Computed values

Au3Zn2 (C2/m) | LDA (VWN) | theoretical band gap: 0.00 eV
cubic MgPdRhY (F-43m), fixed MgYPdAu cell | DFT (r2SCAN) (remark: doubtful: the average over energy may be far from the value at the Fermi level itself, and can even change the other way) | N(E) within ~0.2 eV of E<sub>F</sub>: 0.469 states/eV per atom
c-boron nitride | non-SCC DFTB (tight binding) | theoretical E<sub>g</sub> (direct): 8.966 eV; vs measured: BN (hexagonal (layered), P63/mmc): smallest direct gap 6.42 eV (film, 300 K, photocurrent excitation spectroscopy)
orthorhombic CuNbNi<sub>6</sub> (Cmmm), under biaxial strain of -3% in the (001) plane | DFT (r2SCAN) | maximum first-shell Nb–neighbour separation r<sub>max</sub>: 2.634 Å | (001) out-of-plane strain: 3.230 %
trigonal Co<sub>2</sub>Ni (P-3m1) | PBEsol+DMFT | theoretical band gap: 0.00 eV
TaNb2W2Mo (Cmmm) | DFT-LDA | formation energy from the elements: -0.08 eV atom⁻¹
monoclinic Ag<sub>2</sub>Au<sub>3</sub>Cd<sub>3</sub> (C2/m) | MACE-MPA-0 (machine-learned potential) | bulk modulus B: 85 GPa
monoclinic ordered WReTe<sub>0.5</sub>S<sub>0.5</sub>Se<sub>3</sub> (Pm) | SCAN (remark: doubtful: it includes the strain energy of another functional's geometry) | formation energy from the elements: -0.27 eV atom⁻¹
monoclinic Br<sub>2</sub>PtS (P2<sub>1</sub>/m) | DFT-LDA (remark: without LO-TO splitting) | highest-frequency Γ mode without LO–TO splitting: 387 cm⁻¹
Na2AcLuSe4 (P2/m) | MACE-MPA-0+D3(BJ) (machine-learned potential) (remark: without LO-TO splitting) | highest-frequency Γ mode without LO–TO splitting: 195 cm⁻¹
tetragonal AgCdTi<sub>4</sub> (P4/mmm) | DFT (PBEsol) | theoretical band gap: 0.00 eV
orthorhombic Al<sub>4</sub>Ni<sub>3</sub>Pt (Pmmm), fixed Ru<sub>3</sub>PtAl<sub>4</sub> cell | DFT (r2SCAN) | mean distance to the closest neighbouring atom: 2.558 Å | average distance from the Ni site to the atoms in its nearest-neighbour shell: 2.719 Å
trigonal Cl<sub>6</sub>Ge<sub>2</sub>Ni (P-3) | rVV10 | lowest zone-center optical phonon frequency (negative if imaginary): 68.95 cm⁻¹
Nb3Mn2Pd (P4/mmm) | BLYP | average volume per atom: 15.8 Å^3/atom
tetragonal CdGeSe<sub>4</sub>Zn (I-4) | DFT (PBEsol) | C33: 45.25 GPa | C44: 19.90 GPa | Poisson's ratio (Voigt–Reuss–Hill average): 0.294 | longitudinal sound speed in the polycrystalline material: 3.421 km/s | transverse sound velocity v<sub>t</sub> of the polycrystalline aggregate: 1.849 km/s | Debye temperature Θ<sub>D</sub> from the average sound velocity: 210.9 K
ZrPt2S2Te4 (P3m1), +1.5% biaxial strain in the (0001) plane | rVV10 | N(E) within ~0.2 eV of E<sub>F</sub>: 0.495 states/eV per atom | strain energy per atom: 4.000 meV atom⁻¹ | mean biaxial stress (tension positive): 1.671 GPa
orthorhombic Ag<sub>2</sub>CsF<sub>3</sub> (Immm) | r2SCAN+D3(BJ)-ATM+SOC | formation energy from the elements: -1.72 eV atom⁻¹
hexagonal CHfSV (P-6m2), fixed HfNbCS cell | HISS | theoretical band gap: 0.00 eV
monoclinic HfSe<sub>2</sub>Te<sub>2</sub>V (P2/m) | rVV10 | average volume per atom: 26.3 Å^3/atom
hexagonal PSn<sub>2</sub>Ti<sub>3</sub>Zr<sub>3</sub> (P-62m) | DFT (PBEsol) (remark: doubtful) | ab-plane electron-phonon resistivity at room temperature: 106.6 uOhm cm | 300 K lattice-scattering resistivity along c: 22.30 uOhm cm | λ: 0.152 | electron MFP at room temperature: 8.555 nm
tetragonal GaMgZn (I4mm) | SCAN (remark: doubtful: it includes the strain energy of another functional's geometry) | formation energy from the elements: -0.05 eV atom⁻¹
trigonal ordered Ba<sub>0.5</sub>Ca<sub>0.5</sub>AuP (P-3m1), fixed BaCaAg<sub>2</sub>P<sub>2</sub> cell | DFT (r2SCAN) | mean distance to the closest neighbouring atom: 2.786 Å | avg. NN distance at the Au site (3 neighbors): 2.550 Å
trigonal ordered In<sub>0.25</sub>Al<sub>0.75</sub>N (P3m1), (0001) plane strained biaxially by +2.4%, remaining dimensions unchanged | hybrid DFT (HSE06) | theoretical band gap: 2.59 eV
rhombohedral ordered Cd<sub>0.2</sub>Zn<sub>0.8</sub>Se<sub>0.6</sub>Te<sub>0.4</sub> (R3m) | DFT (PBEsol) | formation energy from the elements: -0.50 eV atom⁻¹
SrMgIn2Zn2 (P-3m1) | DFT (r2SCAN) | formation energy from the elements: -0.29 eV atom⁻¹
tetragonal Cu<sub>4</sub>O<sub>4</sub>SSe<sub>3</sub>Y<sub>4</sub> (P4mm) | DFT (PBEsol) | hole eff. mass (directional harmonic avg.): 0.575 m_e | Hill shear modulus: 41.95 GPa | Young's modulus (Voigt–Reuss–Hill average): 109.6 GPa | C11: 175.1 GPa | C12: 75.44 GPa
tetragonal AuGeIn<sub>2</sub>Sr (I4mm), ε_[110] = +1%, uniaxial | rVV10 | theoretical band gap: 0.00 eV
Ti2Pt (I4/mmm) | DFT (r2SCAN) | average volume per atom: 15.9 Å^3/atom
orthorhombic Cd<sub>2</sub>GaNaSe<sub>4</sub> (Pmn2<sub>1</sub>) | DFT (PBEsol) | hole eff. mass (directional harmonic avg.): 0.354 m_e | Hill shear modulus: 12.10 GPa | Young's modulus (Voigt–Reuss–Hill average): 33.11 GPa | highest phonon frequency at q = 0 for the cell used in the calculation: 253.7 cm⁻¹ | Poisson's ratio (Voigt–Reuss–Hill average): 0.368 | longitudinal sound speed in the polycrystalline material: 3.488 km/s
rhombohedral ordered Sc<sub>0.5</sub>Al<sub>0.5</sub>N (R-3m), [1-100]–[11-20] shear strain: +6.75% | DD-r2SCANH | theoretical E<sub>g</sub> (direct): 3.718 eV
BeTe (F-43m), +1.5% uniaxial strain along [001] | TM | strain energy per atom: 1.191 meV atom⁻¹ | stress along the uniaxial loading direction (positive for tension): 1.174 GPa
triclinic CaGa<sub>4</sub>O<sub>10</sub>Pb<sub>3</sub> (P1) | DFT (r2SCAN) | conduction-band effective mass: 0.43 m_e